Computed values

Formula & Symmetry & Case & experimental value & Method & Remark & Result \\
\hline
ordered Nb$_{0.5}$Ta$_{0.5}$MoS$_4$ & P$\bar{6}$m2, hexagonal & at 2 GPa & - & r2SCAN+D3(BJ) & - & calculated band gap 0.00 eV \\
Ga3AlAs4 & P-4m2 & - & - & PBE & - & volume 23.7 Å³/atom \\
NiMn2Te4 & Fd-3m & - & - & SevenNet-l3i5 (machine-learned potential) & without LO-TO splitting & highest zone-center phonon 219 cm-1 \\
Mn2CoNi & Pmmm & +2% biaxial strain in the (001) plane & - & LDA & - & calculated band gap 0.00 eV \\
aluminum antimonide & I$\bar{4}$m2, tetragonal & - & - & r2SCAN & - & density of states within about 0.2 eV of the Fermi level 0.358 states/eV per atom; mean Fermi velocity 12.04 10⁵ m/s; energy relative to the zinc blende structure 377.6 meV/atom \\
FeCoO$_2$ & P3m1, trigonal & +1.5% uniaxial strain along [0001] & - & MACE-MPA-0 (machine-learned potential) & - & energy relative to the unstrained cell 1.658 meV/atom; uniaxial stress, positive in tension 3.389 GPa \\
TiSnS3Se & P3m1 & -3% biaxial strain in the (0001) plane & - & PBE+D3(BJ) & - & lattice constant a 3.447 Å; lattice constant c 11.76 Å; density 4.690 g/cm³; mean distance to the nearest neighbour 2.490 Å; shortest distance from Se to its first shell of neighbours 2.565 Å; longest distance from Se to its first shell of neighbours 2.565 Å \\
MgCoNi2C & P4/mmm & - & - & PBEsol & - & density of states at the Fermi level 0.674 states/eV per atom; shear modulus (Hill average) 91.69 GPa; Young's modulus (Hill average) 238.9 GPa; elastic constant C11 358.8 GPa; elastic constant C12 120.0 GPa; elastic constant C13 107.7 GPa \\
ilmenite magnesium titanate & - & - & volume = 10.25 Å³/atom (diffraction) & PBE & - & volume 10.5 Å³/atom \\
ordered Ge$_{0.75}$Si$_{0.25}$ & C2/m, monoclinic & +3% uniaxial strain along [001], other dimensions held & - & MACE-MPA-0 (machine-learned potential) & - & lowest optical phonon at the zone centre (negative if imaginary) 75.89 cm⁻¹ \\
Sr$_2$TiNbO$_6$ & P4/mmm, tetragonal & +0.75% shear strain between [110] and [001] & - & AM05 & - & density of states within about 0.2 eV of the Fermi level 0.207 states/eV per atom; energy relative to the unstrained cell 0.198 meV/atom; shear stress 0.678 GPa \\
SbFeO$_3$ & R3c, rhombohedral & spins ferromagnetic & - & LDA+U & - & largest spin moment on one atom 4.175 μB \\
Sr$_2$CoWS$_6$ & Fm$\bar{3}$m, cubic & at 8 GPa & - & PBE & - & magnetic moment 0.10 μB/atom \\
ordered CsSrBr$_{0.5}$Cl$_{2.5}$ & I4/mmm, tetragonal & - & - & PBEsol & - & electron effective mass 0.40 m_e \\
Hf3ZrO8 & P-42m & -3% uniaxial strain along [001] & - & GLLB-SC & doubtful & hole mass (harmonic mean over directions) 2.008 m_e \\
Au$_2$AgSn & P$\bar{6}$m2, hexagonal & +1% biaxial strain in the (0001) plane & - & PET-OMAD-S (machine-learned potential) & - & volume 21.4 Å³/atom \\
In5GaSe6 & - & sheet, +0.75% biaxial strain in its plane & - & r2SCAN & doubtful & electron affinity 4.39 eV \\
LiBPbO$_4$ & I$\bar{4}$, tetragonal & on the lattice of LiBGeO4 & - & r2SCAN & - & static dielectric constant 11.0 \\
BaMnAsCl & Cm & - & - & vdW-DF-C09 & - & hole mass (harmonic mean over directions) 1.137 m_e; largest spin moment on one atom 4.119 μB \\
Cs$_2$PbZnBr$_6$ & Pmm2, orthorhombic & - & - & r2SCAN & - & hole mass (harmonic mean over directions) 0.300 m_e \\
HgMn$_2$SeTe$_2$ & P3m1, trigonal & - & - & revPBE & not the ground state & magnetic moment 1.66 μB/atom \\
FeSe & P63/mmc & on the lattice of MnSe & - & PBE & - & density of states within about 0.2 eV of the Fermi level 1.274 states/eV per atom; mean Fermi velocity 1.323 10⁵ m/s; largest spin moment on one atom 3.143 μB \\
ordered SrZr$_{0.5}$Ti$_{0.5}$O$_3$ & Amm2, orthorhombic & started as Amm2 & - & PBE & - & formation energy -3.18 eV/atom \\
MgB2CrO6 & R-3 & - & - & PBE+U & - & formation energy -2.65 eV/atom \\
SnOS & P3m1, trigonal & - & - & rev-vdW-DF2 & - & formation energy -0.91 eV/atom \\
CoNiO$_4$ & R$\bar{3}$m, rhombohedral & -4.5% uniaxial strain along [11-20] & - & PBE+D3(BJ) & - & mean transverse strain 1.265 % \\
InGaAlP$_3$ & P3m1, trigonal & on the lattice of InGaAlAs3 & - & PET-OMat-S (machine-learned potential) & - & shear modulus (Hill average) 36.27 GPa; Young's modulus (Hill average) 82.44 GPa; elastic constant C11 88.47 GPa; elastic constant C12 14.32 GPa; elastic constant C13 8.90 GPa; elastic constant C33 99.18 GPa \\
CuCr2S2Te2 & Cm & - & - & HSE06 & - & calculated band gap 0.00 eV \\
PbSi$_7$ & R3m, rhombohedral & - & - & r2SCAN & - & lattice constant a 3.960 Å; lattice constant c 39.18 Å; density 3.781 g/cm³; mean distance to the nearest neighbour 2.384 Å \\
Sb2STe2 & - & sheet, +0.75% biaxial strain in its plane & - & PBEsol & - & lowest optical phonon at the zone centre (negative if imaginary) 48.51 cm⁻¹ \\
GaB$_3$N$_2$As$_2$ & Pmm2, orthorhombic & on the lattice of GaB3N2P2 & - & rev-vdW-DF2 & - & mean distance to the nearest neighbour 1.606 Å; mean distance from the As site to its first shell of neighbours 1.909 Å \\
La3RuAl2O9 & P4/mmm & - & - & PBEsol & doubtful & magnetic moment 0.02 μB/atom \\